Computed values

PET-OMat-S (machine-learned potential) predicts that SnSi2Ge3 in Cm has a Hill shear modulus of 40.23 GPa, an E$_{Hill}$ of 98.47 GPa, a ν$_H$ of 0.224, an empirical-model Hv of 6.075 GPa, an aggregate compressional wave velocity V$_P$ of 5.032 km s⁻¹ and a S-wave velocity of the polycrystalline material of 3.002 km s⁻¹.

r²SCAN gives Hf2 Ni3 Si4 in No. 64 a DOS within ~0.4 eV of E$_F$ of 0.363 states/eV per atom.

SevenNet-0 (machine-learned potential) gives a neutral Cu interstitial in Ge3Si7 in R3m (30-atom cell, Si-rich) an energy of formation of 0.66 eV.

GGA-PBE gives Zn3Ti2Ge3 in C2/m (remark: doubtful: it includes the strain energy of another functional's geometry) a heat of formation of -0.21 eV/atom.

GGA-PBEsol predicts that the Hg5 Se1 Te4 (010) surface in No. 8 (slab thickness = 6.8 Å) has an ionization potential of 4.96 eV.

r²SCAN predicts that V substituting for Te in Li2ZrTeO6 in R3 (1 in 4) has a lattice parameter a of 5.144 Å, a length of lattice vector c of 13.88 Å, a mean dopant–neighbour distance over the 6 closest atoms of 1.895 Å and a change in average atomic volume of -0.762 %.

HSE06@PBE gives the Al3 P1 Sb2 (100) surface in No. 44 (slab thickness = 10.5 Å) an ionization potential of 5.46 eV.

r2SCAN+rVV10 predicts that the Cu5 Ni1 (100) surface in No. 12 (slab thickness = 8.2 Å) has a calculated band gap E$_g$ of 0.00 eV.

In experiments on Pt (Fm-3m), a = 3.92 Å (fcc). GGA-PBEsol gives Pt in No. 225 a lattice parameter a of 3.918 Å.

GGA-PBEsol gives Li1 Na1 Nb1 P1 S6 in No. 146 an electron band mass of 1.20 m0.

TPSS predicts that the (110) surface of zinc-blende GaSb in F-43m (8.8 Å film) (remark: doubtful: it includes the strain energy of another functional's geometry) has a surface energy σ of 0.44 J/m².

In the lab, O2 Zr1 (amorphous) shows a mean surface energy of 0.7 J/m² (surface enthalpy, derived from calorimetric data). SevenNet-l3i5 (machine-learned potential) predicts that the O2 Zr1 (100) surface in No. 29 (slab thickness = 7.8 Å) has a surface energy σ of 1.03 J/m².

GGA-PBEsol gives S2 Se2 Te1 Zn5 in No. 44 a lowest zone-center optical phonon frequency (negative if imaginary) of 47.53 cm-1.

GGA-PBE gives Na$_\text{i}$ (q = 0) in Br1 Na1 in No. 166 (+1.5% biaxial strain in the (111) plane, 32-atom supercell) a maximum atomic displacement in the host lattice of 0.519 Å.

r²SCAN predicts that the C2 Na2 Pd1 (11-20) surface in No. 164 (slab thickness = 8.9 Å) has a surface energy σ of 0.49 J/m².

GGA-PBEsol predicts that PdPtSn8 in C222 has a cell volume per atom of 23.5 Å^3/atom.

r2SCAN+D3(BJ) predicts that a neutral Ta vacancy in HfTaTe4 in P-3m1 (24-atom cell) has an average displacement of first-nearest-neighbor atoms away from the defect site of -0.056 Å and a maximum atomic displacement in the host lattice of 0.088 Å.

GGA-PBEsol gives the Mn$_2$AlB$_2$ MAB phase (100) surface (slab thickness = 7.2 Å) a DOS within ~0.2 eV of E$_F$ of 0.625 states/eV per atom, a spin polarization near the Fermi level of 2.16 % and a largest local magnetic moment (spin contribution) of 2.383 μB.

LDA gives Al1 La2 O6 Sc1 in No. 148 a static dielectric constant ε$_0$ of 31.2.

As measured, SrZrO3 (Pm-3m) has a = 4.154 Å (cubic perovskite) and a density of 5.48 g/cm³ (cubic, theoretical (X-ray) density). GGA-PBE gives cubic SrZrO$_3$ a lattice parameter a of 4.175 Å, a mass density of 5.176 g/cm³, a mean NN distance of 2.260 Å and an average distance from Zr to its 6 nearest neighbors of 2.087 Å.

LDA predicts that Ga2AlP3 in P3m1 has a lattice parameter a of 3.827 Å and a length of lattice vector c of 9.372 Å.

GGA-PBEsol gives Cd4 S1 Se1 Te2 in No. 111 a bulk modulus B of 49 GPa.

GGA-PBEsol predicts that Co2 Ge1 Ni1 in No. 225 (remark: doubtful) has a total magnetic moment per atom of 0.59 Bohr magnetons per atom.

GGA-PBE gives the C2 Ge1 Si2 Sn1 (11-20) surface in No. 156 (slab thickness = 5.2 Å) an E$_{vac}$ − E$_F$ of 4.55 eV.

MACE-MPA-0 (machine-learned potential) gives Al4 N1 Sb3 in No. 215 a cell volume per atom of 23.4 Å^3/atom.

PET-OMat-S (machine-learned potential) predicts that C3 Ge1 Si3 Sn1 in No. 8 has a bulk modulus B of 136 GPa.

MACE-MPA-0 (machine-learned potential) gives the (100) surface of HfCoNiSi2 in I-4m2 (5.5 Å film) a surface energy σ of 2.20 J/m².

PET-MAD-S 1.6 (machine-learned potential) gives ZrHf5C5N in Cm a Hill shear modulus of 170.5 GPa, an E$_{Hill}$ of 406.5 GPa, a highest Γ-point phonon frequency of the simulation cell of 672.1 cm-1, a ZrHf$_5$N$_6$–ZrHf$_5$C$_6$ mixing energy (C2/m endmembers as reference) of -47.77 meV atom⁻¹, a ν$_H$ of 0.192 and an aggregate compressional wave velocity V$_P$ of 6.172 km s⁻¹.

r²SCAN gives Sn$_\text{Ga}$ in Cu2 Ga1 Mn1 Te4 in No. 82 (1 of 4 replaced) a DOS within ~0.4 eV of E$_F$ of 0.257 states/eV per atom, a spin polarization near the Fermi level of 68.18 %, a total magnetization of the cell of 17 μB and a largest local magnetic moment (spin contribution) of 4.111 μB.

GGA-PBEsol predicts that Cr1 Mo2 N6 Ta3 in No. 156 has a lattice parameter a of 2.852 Å and a length of lattice vector c of 16.90 Å.

GGA-PBE predicts that Sn$_\text{Ti}$ in rock-salt TiN in No. 225 (1 of 16 replaced) has a lattice parameter a of 4.281 Å, a mean dopant–neighbour distance over the 6 closest atoms of 2.165 Å and a change in average atomic volume of 2.415 %.

GGA-PBE predicts that a vanadium-for-Ta substitution (6-fold site) in N3 Nb1 Ta2 in No. 190 (8.33% V-doped) has a DOS within ~0.4 eV of E$_F$ of 0.143 states/eV per atom.